Simulation summary

cubic Sr2Ir (Fm-3m, cubic) by PET-OMAD-S (machine-learned potential) => average volume per atom 30.1 Å³ per atom
cubic CaZrPb2O6 (F-43m, cubic) by BEEF-vdW => electron effective mass 0.36 mₑ
tetragonal Mn2RuGa (P4/mmm, tetragonal) by MS-B86bl (remark: not the ground state) => average volume per atom 13.0 Å³ per atom
Sr2PbSnO (P4/mmm) by DFT-HSE06 => average volume per atom 26.3 Å³ per atom
Ta2GaC MAX phase (P63/mmc), at 16 GPa by DFT-r2SCAN => change in cell volume -6.320 %
tetragonal Hg2Zn5S7 (I-4m2, tetragonal) by DFT-PBEsol => compression modulus 73 GPa
LaYNi4Ga2 (P-6m2) by PET-OMat-S (machine-learned potential) => ΔHf -0.53 eV per atom
monoclinic MnFe5CoGe (P2/m, monoclinic), +3% (100) biaxial strain by DFT-PBEsol (remark: doubtful: the average over energy may be far from the value at the Fermi level itself, and can even change the other way) => density of states within about 0.4 eV of the Fermi energy 0.984 states/eV per atom
tetragonal Fe5GaGe2 (I4/mmm, tetragonal) by PET-OMat-S (machine-learned potential) => Hill-averaged shear modulus GH 75.84 GPa, E_VRH 196.8 GPa, elastic stiffness constant C11 236.9 GPa, elastic stiffness constant C12 130.0 GPa, elastic stiffness constant C13 128.2 GPa, elastic stiffness constant C33 212.9 GPa
C18H12N2S2 (P-1), at 8 GPa by rVV10 => average volume per atom 8.2 Å³ per atom
trigonal Fe3Co4Ge2 (P-3m1, trigonal) by EV93 => net spin moment 1.45 μB/atom
trigonal K2AgF3 (P-3m1, trigonal) by WC => compression modulus 44 GPa
orthorhombic W2VSnS8 (Imm2, orthorhombic), -0.75% (010) biaxial strain by HSE06+D3(BJ) (remark: doubtful: the cells may be in different spin or electronic states, so their differences needn't come from the stated change) => density of states within about 0.4 eV of the Fermi energy 0.149 states/eV per atom, spin polarization near EF 34.12 %, largest atomic spin magnetic moment 1.352 μ_B
hexagonal Cr3Cu (P63/mmc, hexagonal) by MS1 (remark: doubtful: it includes the strain energy of another functional's geometry) => ΔHf 0.45 eV per atom
TlNaZn3O4 (Cm) by MACE-MPA-0 (machine-learned potential) => compression modulus 68 GPa
trigonal PbMg2Se2Te (P3m1, trigonal) by SCAN+rVV10 => ΔHf -0.96 eV per atom
orthorhombic Ir5Ni (Amm2, orthorhombic), 2 GPa by DFT-r2SCAN => lattice parameter along the a axis 4.359 angstrom, b lattice parameter 2.714 angstrom, cell parameter along the c axis 13.93 angstrom, calculated density 20.55 g cm⁻³, average nearest-neighbor distance 2.644 angstrom, minimum first-shell distance around Ir 2.622 angstrom
HfRuRhIn (P-43m), -1.5% biaxial strain in the (111) plane by PET-OMAD-S (machine-learned potential) => average volume per atom 15.9 Å³ per atom
rhombohedral In4SrAs2 (R-3m, rhombohedral), at the lattice parameters of Li4SrAs2 by DFT-r2SCAN => density of states within about 0.2 eV of the Fermi energy 0.573 states/eV per atom
monoclinic ordered Ta0.5Nb0.5N (Cm, monoclinic) by WC => density of states within about 0.2 eV of the Fermi energy 0.270 states/eV per atom
orthorhombic HfVNi4Si4 (Cmmm, orthorhombic) by MACE-MPA-0 (machine-learned potential) => Hill-averaged shear modulus GH 73.03 GPa, E_VRH 189.3 GPa, Poisson's ratio from the Hill-averaged bulk and shear moduli 0.296, longitudinal sound speed in the polycrystalline material 5.874 km/s, polycrystalline transverse sound velocity 3.161 km/s, elastic-constant Debye temperature TD 445.7 K
hexagonal YCo3B2 (P6/mmm, hexagonal) by r2SCAN+rVV10 => average volume per atom 10.6 Å³ per atom; vs experiment: volume = 11.11 Å³/atom (diffraction)
tetragonal SrPbW2O8 (I-4, tetragonal) by DFT (LDA) (remark: doubtful: it includes the strain energy of another functional's geometry) => ΔHf -2.54 eV per atom
tetragonal SrCu (I4/mmm, tetragonal) by LAK => density of states within about 0.2 eV of the Fermi energy 0.447 states/eV per atom